{"compound": "Pb₂SbF₇", "space_group": "Cmc2₁", "method": "r2SCAN", "bulk modulus [GPa]": 32}
{"compound": "Ca₃ThN₃", "space_group": "Pm3̄m", "method": "r2SCAN+rVV10", "bulk modulus [GPa]": 112}
{"compound": "Chevrel-phase NdMo₆S₈", "method": "r2SCAN", "bulk modulus [GPa]": 92}
{"compound": "Li₃AlAs₂", "space_group": "Cmce", "method": "r2SCAN", "bulk modulus [GPa]": 45}
{"compound": "LuPdSn", "space_group": "F4̄3m", "method": "r2SCAN", "bulk modulus [GPa]": 97}
{"compound": "Zn(OH)F (zinc hydroxyfluoride)", "space_group": "Cmc2₁", "method": "r2SCAN", "bulk modulus [GPa]": 75}
{"compound": "Ge₃₁TcTe₈Se₂₄", "space_group": "R3m", "method": "r2SCAN+rVV10", "bulk modulus [GPa]": 38}
{"compound": "NiAl₇", "space_group": "Fm3̄m", "method": "r2SCAN", "bulk modulus [GPa]": 108}
{"compound": "FeGaN2", "space_group": "I-42d", "method": "r2SCAN", "bulk modulus [GPa]": 185}
{"compound": "Tl₄TiO₄", "space_group": "P4₂/n", "method": "r2SCAN+rVV10", "bulk modulus [GPa]": 22}
{"compound": "Nb₆CuTe", "space_group": "Pm3̄", "method": "r2SCAN", "bulk modulus [GPa]": 175}
{"compound": "Cs2Rb6K4Na2Si4Te3F24", "space_group": "R-3m", "method": "r2SCAN", "bulk modulus [GPa]": 18}
{"compound": "CuNi₂ScTe₈", "space_group": "P3̄m1", "method": "r2SCAN+rVV10", "bulk modulus [GPa]": 53}
{"compound": "Cu2V2O7", "space_group": "C2", "method": "r2SCAN+U+rVV10", "bulk modulus [GPa]": 36, "lab value": "Cu2V2O7 (C2/c): bulk modulus 53.9 GPa (single crystal, single-crystal X-ray diffraction in helium)"}
{"compound": "ScGe₂ (scandium digermanide)", "space_group": "Cmcm", "method": "PBEsol", "bulk modulus [GPa]": 89}
{"compound": "pyrochlore Hg₂Nb₂O₇", "method": "r2SCAN", "bulk modulus [GPa]": 168}
{"compound": "Sc₄Hf₃Zr₂C₆N₂HF", "space_group": "R3m", "method": "r2SCAN", "bulk modulus [GPa]": 182}
{"compound": "Tb₅Ag₂Sb", "space_group": "Pna2₁", "method": "r2SCAN+rVV10", "bulk modulus [GPa]": 47}
{"compound": "KTh₂Te₂Se", "space_group": "P3̄m1", "method": "PBEsol", "bulk modulus [GPa]": 45}
{"compound": "scheelite-type lutetium orthovanadate", "space_group": "I4₁/a", "method": "r2SCAN+U", "bulk modulus [GPa]": 166, "lab value": "LuVO4 (I41/amd): bulk modulus 147 GPa (powder, high-pressure X-ray diffraction in methanol-ethanol)"}
{"compound": "Ni₂V₂O₇ (nickel pyrovanadate)", "space_group": "P2₁/c", "method": "r2SCAN+rVV10", "bulk modulus [GPa]": 122}
{"compound": "Ti₄Sb₃O₂", "space_group": "P4/mmm", "method": "r2SCAN", "bulk modulus [GPa]": 91}
{"compound": "GaSnSbO₆", "space_group": "P4₂nm", "method": "LDA", "bulk modulus [GPa]": 214}
{"compound": "Li2MgNi3O8", "space_group": "P63mc", "method": "r2SCAN", "bulk modulus [GPa]": 137}
{"compound": "TiNi₆Pt₄ZnAl₈", "space_group": "I4̄", "method": "r2SCAN", "bulk modulus [GPa]": 185}
{"compound": "GdHfTaO6", "space_group": "P21/c", "method": "r2SCAN", "bulk modulus [GPa]": 153}
{"compound": "Ba3O2(SO4)", "space_group": "Cmc21", "method": "r2SCAN", "bulk modulus [GPa]": 37}
{"compound": "clinopyroxene CaFeGe₂O₆", "method": "r2SCAN+U", "bulk modulus [GPa]": 109}
{"compound": "NbMnSb", "space_group": "P4/nmm", "method": "r2SCAN", "bulk modulus [GPa]": 95}
{"compound": "KNdCl₄", "space_group": "P4/mmm", "method": "r2SCAN+rVV10", "bulk modulus [GPa]": 35}
{"compound": "Co5Pt4", "space_group": "Cmcm", "method": "r2SCAN", "bulk modulus [GPa]": 230}
{"compound": "K₂PbSi₃O₉", "space_group": "P6₃/m", "method": "r2SCAN", "bulk modulus [GPa]": 72}